Computed values

With M11-L, we obtain for HgPt$_2$Sc (P4/mmm, #123) a R(589 nm) of 51.93 %, a RI at 589 nm of 3.126, a k (589 nm) of 2.998, a RI at 193 nm of 1.118 and a k (193 nm) of 1.723.
Calculations on C$_{22}$H$_{15}$Cl$_2$O$_6$P (P1, #1) with MGGAC (remark: doubtful) yield an effective mass of electrons of 4.61 m₀.
With PBEsol, we obtain for Co$_2$Ta (Fd$\bar{3}$m, #227) ((001) biaxial strain, ε = -0.75%) a volume per atom of 12.1 Å³/atom. In the lab, unstrained Co2Ta (Fd-3m) shows a volume of 12.59 Å³/atom (diffraction).
With PBEsol, we obtain for PbCdTl$_2$S$_4$ (I$\bar{4}$2m, #121) a minimum optical phonon frequency ω$_{min}$ at the Γ point (imaginary modes negative) of 16.93 cm⁻¹.
With PET-OMat-S (machine-learned potential), we obtain for NdCeMg$_4$Si$_4$ (I4/mmm, #139) a volume per atom of 20.8 Å³/atom.
With PBEsol, we obtain for Zn$_3$NiLa$_2$ (Pmm2, #25) an enthalpy of formation of -0.32 eV per atom.
Calculations on ReMnSr$_2$O$_6$ (Fm$\bar{3}$m, #225) with PBEsol (remark: doubtful) yield a density ρ of 7.207 g cm⁻³, an average distance from each atom to its closest neighbor of 2.103 Å, a lattice constant a of 7.787 Å and a mean Sr-site bond distance (CN = 12) of 2.753 Å.
Calculations on ZnCo$_2$W (P4/mmm, #123) with LDA yield an enthalpy of formation of -0.10 eV per atom.
Calculations on Co$_3$ZrTi$_2$ (P4/mmm, #123) (cell parameters taken from Hf$_2$ZrCo$_3$) with LDA (remark: doubtful) yield a magnetic moment per atom of 0.00 μB per atom.
Calculations on Al$_2$CrNb$_3$C$_2$ (P3m1, #156) with RPA@r2SCAN (remark: doubtful: it includes the strain energy of another functional's geometry) yield an enthalpy of formation of -0.47 eV per atom.
With r2SCAN+D3(BJ)-ATM, we obtain for XeF$_4$ (I4/m, #87) (at 4 GPa) a calculated min. direct gap of 3.652 eV.
Calculations on Ga$_3$Co$_4$Ta (I4/mmm, #139) with WC (remark: doubtful: it includes the strain energy of another functional's geometry) yield an enthalpy of formation of -0.35 eV per atom.
Calculations on CuRuCaSi$_2$ (F222, #22) (chemically ordered, F222) with r2SCAN yield a volume per atom of 16.4 Å³/atom.
Calculations on Hf4AlC2Te (P-6m2) with LDA yield an average DOS within approximately ±0.2 eV of the Fermi level of 0.210 states/eV per atom.
Calculations on Cd₄SSeTe₂ (I4̄2m, No. 121) with vdW-DF3-opt2 yield a volume per atom of 31.1 Å³/atom.
With OFR2, we obtain for InLiLaCa (P$\bar{4}$3m, #215) (remark: doubtful: it includes the strain energy of another functional's geometry) a total-energy difference E − E(ordered F$\bar{4}$3m) of 30.57 meV/atom.